Calculated properties

With PBE, we obtain for Li$_{2}$Pd [No. 160] a cell volume per atom of 16 A^3/atom. Experimentally, Li2Pd (P6/mmm) has a volume of 14.02 Å³/atom (diffraction).

With PBE+D3, we obtain for CdS$_{5}$SeZn$_{5}$ [No. 156] (+2% biaxial strain in the (11-20) plane) a cell volume per atom of 21 A^3/atom.

Calculations on MgSiSr [No. 129] with WC yield a cell volume per atom of 25 A^3/atom.

Calculations on S$_{6}$SnSrTi$_{2}$ [No. 123] with MACE-MPA-0 (machine-learned potential) yield a cell volume per atom of 21 A^3/atom.

With PBE, we obtain for ordered Hf$_{0.5}$Ti$_{0.5}$S$_{2}$ [No. 119] (+0.5% biaxial strain in the (100) plane) a cell volume per atom of 22 A^3/atom.

Calculations on Mg3CTe [Pm-3m] (+1.6% biaxial strain in the (001) plane) with PBEsol yield a cell volume per atom of 18 A^3/atom.

Calculations on HfN$_{2}$V [No. 59] (Pmm2 order with 50% unlike pairs) with SevenNet-l3i5 (machine-learned potential) yield a cell volume per atom of 10 A^3/atom.

With MACE-MPA-0 (machine-learned potential), we obtain for Co$_{3}$PtSi$_{4}$ [No. 38] (+0.5% biaxial strain in the (010) plane) a cell volume per atom of 12 A^3/atom.

Calculations on W2Mo2S7Se [Pm] (-1% biaxial strain in the (001) plane) with GFN1-xTB (tight binding) (remark: doubtful: it relaxed to a cell whose proportions differ from the given one's by over 8%) yield a cell volume per atom of 17 A^3/atom.

With r2SCAN, we obtain for CsF$_{6}$RbZr [No. 164] (+1.5% uniaxial strain along [1-100]) a cell volume per atom of 19 A^3/atom.

With PET-OMAD-S (machine-learned potential), we obtain for Sc2AgTiN4 [P-6m2] (-1.5% biaxial strain in the (0001) plane) a cell volume per atom of 12 A^3/atom.

With r2SCAN, we obtain for ZrTiS4 [P-4m2] a cell volume per atom of 20 A^3/atom.

Calculations on ordered Sn$_{0.5}$Si$_{0.5}$O$_{2}$ [No. 82] with optB88-vdW yield a cell volume per atom of 17 A^3/atom.

Calculations on WCr2B3 [Cmcm] with PBEsol yield a cell volume per atom of 9 A^3/atom.

With MACE-MPA-0 (machine-learned potential), we obtain for LaNbO$_{6}$Sn$_{2}$ [No. 123] a cell volume per atom of 16 A^3/atom.

With Stillinger-Weber (force field), we obtain for Cd$_{5}$S$_{2}$Te$_{8}$Zn$_{5}$ [No. 8] (+1% biaxial strain in the (100) plane) a cell volume per atom of 29 A^3/atom.

With MACE-MPA-0 (machine-learned potential), we obtain for HfN$_{4}$Si$_{2}$ [No. 160] (-1% biaxial strain in the (11-20) plane) a cell volume per atom of 10 A^3/atom.

Calculations on L10 AlTi with r2SCAN yield a cell volume per atom of 16 A^3/atom.

With PW91, we obtain for CuZnF3 [Cmcm] (at 16 GPa) a cell volume per atom of 10 A^3/atom.

With AM05, we obtain for cubic KNbO$_{3}$ a cell volume per atom of 13 A^3/atom. Experimentally, KNbO3 (P4mm) has a volume of 12.98 Å³/atom (diffraction).

With PET-OMat-S (machine-learned potential), we obtain for Fe$_{2}$Ni$_{2}$Pd$_{3}$Pt [No. 38] (+2.4% uniaxial strain along [010]) a cell volume per atom of 14 A^3/atom.

Calculations on Na2MgSn [P63/mmc] with PET-OMat-S (machine-learned potential) yield a cell volume per atom of 28 A^3/atom. In experiments on it, the volume is 27.85 Å³/atom (293 K, diffraction).

With rigid-ion Morse (force field), we obtain for O$_{6}$Si$_{2}$Ti [No. 21] (P2 order with 67% unlike pairs) a cell volume per atom of 16 A^3/atom.

With MACE-MPA-0 (machine-learned potential), we obtain for ordered SnSe$_{0.75}$S$_{0.25}$ [No. 221] a cell volume per atom of 27 A^3/atom.

Calculations on Al$_{4}$CoNi$_{2}$Ti [No. 47] with SevenNet-l3i5 (machine-learned potential) yield a cell volume per atom of 13 A^3/atom.

Calculations on Mg5Cd3S8 [P222] (-0.5% uniaxial strain along [100]) with PET-OMAD-S (machine-learned potential) yield a cell volume per atom of 23 A^3/atom.

With PBE+D3(BJ), we obtain for ZrPtS2Se2 [P3m1] a cell volume per atom of 22 A^3/atom.

Calculations on Co$_{8}$MoTi$_{3}$ [No. 160] with PET-OMat-S (machine-learned potential) yield a cell volume per atom of 12 A^3/atom.

With r2SCAN+rVV10, we obtain for LaNbO$_{4}$ [No. 115] a cell volume per atom of 13 A^3/atom. As measured, LaNbO4 (C2/c) has a volume of 13.95 Å³/atom (diffraction).

With WC, we obtain for beta-MoSi2 [P6222] a cell volume per atom of 13 A^3/atom. When MoSi2 (I4/mmm) is measured, the volume is 13.42 Å³/atom (diffraction).

Calculations on O$_{17}$Rb$_{2}$V$_{8}$ [No. 12] with PBE+U yield a cell volume per atom of 14 A^3/atom.

With SevenNet-l3i5 (machine-learned potential), we obtain for GeMoSi$_{7}$W$_{3}$ [No. 8] (+3.6% biaxial strain in the (001) plane) a cell volume per atom of 15 A^3/atom.